[LAK] Pb6S5Se [P-3m1]: calculated band gap = 1.1 eV
[HSE06] GeSb2SeTe3 [R3m], two-dimensional (2D) nanosheet, 1-layer-thick film: calculated band gap = 0.4 eV
[LDA] ordered In0.5Al0.5Sb [P-4m2]: calculated band gap = 0.6 eV
[PBE0@PBE] ZrGeSi4N8 [Pm]: calculated band gap = 4.7 eV
[r2SCAN] Sb2S3, two-dimensional (2D) nanosheet: calculated band gap = 1.6 eV
[GW (G0W0 from PBE)] zinc-blende BeSe: calculated band gap = 3.6 eV [lab value: band gap = 4.0 eV]
[HSEsol] 1T-SnSe2, two-dimensional (2D) nanosheet, number of layers: 5: calculated band gap = 1.1 eV [lab value: bulk SnSe2 (P-3m1): band gap = 1.0 eV]
[PBEsol] ordered Ge0.75Si0.25 [P3m1], (11-20) face, H-passivated thin film, t = 9.9 Å: calculated band gap = 1.1 eV
[revTPSS] ordered GaTe0.5Se0.5 [P63mc]: calculated band gap = 0.7 eV [lab value: GaTe0.5Se0.5 (alloy, monoclinic, C2/m): band gap = 1.8 eV (nanostructure, photoluminescence)]
[PBEsol] SrCaZn4P4 [C2/m], (010) surface, 8.0 Å film: calculated band gap = 1.2 eV
[GLLB-SC] wurtzite ZnSe [P63mc], (10-10) face, film 3.4 angstroms in thickness: calculated band gap = 3.9 eV [lab value: bulk ZnSe (wurtzite, P63mc): band gap = 2.8 eV (300 K, direct)]
[PBEsol] ordered W0.5Mo0.5SeTe [Pmn21]: calculated band gap = 0.0 eV